First-principles data

Ba1 Pb2 Pt2 (space group #11)
functional: DFT-r2SCAN
volume: 26.1 Å³/atom

Hg1 N1 Ti2 (space group #194)
functional: DFT-PBEsol
volume: 13.8 Å³/atom

Ag3 Au4 (space group #71)
functional: r²SCAN+rVV10
volume: 17.1 Å³/atom

nickeline (NiAs) (space group P63/mmc)
functional: r²SCAN+rVV10
volume: 13.9 Å³/atom
lab value: volume = 14.07 Å³/atom (diffraction)

In2 Pb2 Sc5 (space group #64)
functional: DFT-r2SCAN
volume: 24.6 Å³/atom

Ca2Ir2Ga (space group Immm)
functional: r²SCAN+rVV10
volume: 20.1 Å³/atom

In1 O9 P3 (space group #2)
functional: DFT-HSE06
volume: 15.6 Å³/atom
lab value: In1 O9 P3 (Cc): volume = 13.12 Å³/atom (diffraction)

As1 In1 Te3 (space group #160)
functional: optB86b-vdW
volume: 29.4 Å³/atom

monoclinic K₃YF₆
functional: DFT-r2SCAN
volume: 18.5 Å³/atom

O64 Ta1 V15 Zn24 (space group #8)
functional: DFT-r2SCAN
volume: 11.1 Å³/atom

As4 Se4 (space group #14)
functional: DFT-r2SCAN
volume: 29.3 Å³/atom
lab value: volume = 26.63 Å³/atom (diffraction)

Ga1 Ge2 U1 (space group #123)
functional: DFT-r2SCAN
volume: 19.0 Å³/atom

chalcopyrite AgAlSe₂
functional: r²SCAN+rVV10
volume: 24.3 Å³/atom
lab value: volume = 23.83 Å³/atom (diffraction)

O8 Sn1 Ti3 (space group #3)
functional: DFT-r2SCAN
volume: 10.7 Å³/atom

As1 S5 Te1 (space group #1)
functional: r²SCAN+rVV10
volume: 29.2 Å³/atom

Bi7 Cr1 Ni8 Y8 (space group #216)
functional: DFT-r2SCAN
volume: 22.3 Å³/atom

Co1 Ge2 Sc2 (space group #12)
functional: DFT-r2SCAN
volume: 17.0 Å³/atom

I1 Mg16 S15 (space group #217)
functional: r²SCANh
volume: 23.3 Å³/atom

Ca1 Ge2 Li1 Ni2 (space group #164)
functional: DFT-r2SCAN
volume: 16.1 Å³/atom

Ga1 Ni2 Pu1 (space group #194)
functional: r²SCAN+rVV10
volume: 16.0 Å³/atom

Hf1 In1 Ir2 (space group #139)
functional: DFT-r2SCAN
volume: 16.9 Å³/atom

Ge1 O4 Sn1 (space group #109)
functional: DFT-r2SCAN
volume: 10.8 Å³/atom

Mg2 O4 Si1 (space group #227)
functional: DFT-r2SCAN
volume: 9.3 Å³/atom
lab value: volume = 9.36 Å³/atom (diffraction)

C1 Ru32 Ta8 Zn24 (space group #107), spin polarisation off
functional: DFT-r2SCAN
volume: 13.8 Å³/atom

Cu2HgSiTe2Se2 (space group C2)
functional: HSE06+D3
volume: 24.1 Å³/atom

ScAsTe (space group P4/nmm)
functional: r²SCANh
volume: 22.2 Å³/atom

Al1 La3 Mg1 S7 (space group #173)
functional: HSEsol
volume: 22.3 Å³/atom

Cu1 F1 Nb1 O3 (space group #2)
functional: r²SCAN+U
volume: 11.6 Å³/atom
lab value: volume = 12.44 Å³/atom (diffraction)

Ga3 N5 Sr3 (space group #2)
functional: DFT-r2SCAN
volume: 15.3 Å³/atom

Al3 Fe1 Sc4 (space group #123)
functional: DFT-r2SCAN
volume: 18.6 Å³/atom

Bi2W2O9 (space group Pbcn)
functional: DFT-r2SCAN
volume: 13.6 Å³/atom
lab value: volume = 13.41 Å³/atom (298 K, diffraction)

NiAs-type NiSb
functional: DFT-r2SCAN
volume: 17.1 Å³/atom
lab value: volume = 17.28 Å³/atom (diffraction)